Compound	Space group	System	experiment	Theory	Remark	Calculated energy gap [eV]
tetragonal Ca₅Mn₅O₁₃	P4/m	-	-	HSE06	not the ground state; doubtful	0.4
Fe3As2O8	P-1	-2% biaxial strain in the (001) plane	-	PBEsol+DMFT	-	2.5
monoclinic Ag₂Ca₂SSe₄Zr	Cm	-	-	GW (G0W0 from r2SCAN)	-	1.2
tetragonal Ga₄P₃Sb	I4̄2m	-	-	B3LYP	-	2.0
bixbyite indium sesquioxide	Ia3̄	-0.75% (111) biaxial strain	unstrained In2O3 (cubic bixbyite, Ia-3): band gap = 2.9 eV	HSE06	-	2.6
monoclinic Nb₅Ti₂	C2/m	-	-	HSEsol+SOC	-	0.0
triclinic C₁₆H₁₁N₃	P1̄	at 4 gigapascals	-	PBE0	-	2.9
IrI3	C2/m	-	band gap = 1.49 eV (powder, 295 K, diffuse reflectance)	HSE06	-	2.2
Al2SiSe	R-3m	-	-	HSEsol+SOC	-	0.0
orthorhombic Ag₂CoCu₆Ni₆	Fmm2	-	-	PBEsol	-	0.0
LiNbO3-type MnO₃Ti	-	-2.4% (0001) biaxial strain	-	PBEsol	-	0.6
trigonal Ga₈S₃Se₅	P3m1	at 2 gigapascals	-	GW (G0W0 from r2SCAN)	-	2.0